First-principles data

C2MgN2Se2 (space group P21/c) by rVV10 -> mean electron effective mass 1.23 m_e
Hf3Zr3PtNi (space group R3) by LDA (remark: doubtful: it includes the strain energy of another functional's geometry) -> formation energy -0.31 eV/atom
rhombohedral HfZn₃Ga₃ (space group R3̄m) by PBEsol+SOC -> density of states within about 0.2 eV of the Fermi level 0.275 states/eV per atom
trigonal W₃ZrS₇Te (space group P3m1), biaxially strained by +0.8% in the (0001) plane by GFN1-xTB (tight binding) (remark: doubtful: the gap is so narrow that the bands may be crossed or inverted) -> theoretical band gap 0.11 eV
tetragonal Cu₂CdSiSe₄ (space group I4̄2m) by PBEsol -> transverse speed of sound in a polycrystal 2.142 km/s, elastic Debye temperature 255.4 K
monoclinic Ge₅Se₇ (space group C2/m) by PBEsol -> formation energy -0.20 eV/atom
tetragonal NaLiRaSnS₄ (space group I4̄), same cell size and shape as NaLiRaSnSe₄ by M06-2X -> theoretical smallest direct gap 5.391 eV, median energy of the optical transitions 9.126 eV
Co2FeB2 (space group P4/mbm) by r2SCAN+SOC -> net magnetic moment 0.97 μB/atom
orthorhombic IrCoZn₆ (space group Pmm2) by LDA -> density of states within about 0.2 eV of the Fermi level 0.451 states/eV per atom
tetragonal Zr₂Si (space group I4/mcm), +1.2% uniaxial deformation along [110] by PBEsol -> volume 18.9 Å³/atom; vs observed: unstrained Zr2Si (I4/mcm): volume 19.39 Å³/atom (diffraction)
orthorhombic Pd₂AgCu₃ (space group Fddd) by PBEsol -> density of states within about 0.4 eV of the Fermi level 0.380 states/eV per atom, shear modulus (Hill average) 40.83 GPa, Young's modulus (Hill average) 113.4 GPa, energy relative to the I4/mmm structure 26.83 meV/atom, Poisson's ratio (Hill average) 0.388, longitudinal speed of sound in a polycrystal 4.598 km/s
tetragonal Co₄Ni₃Ga (space group I4/mmm), biaxially strained by +0.5% in the (001) plane by r²SCAN -> net magnetic moment 1.09 μB/atom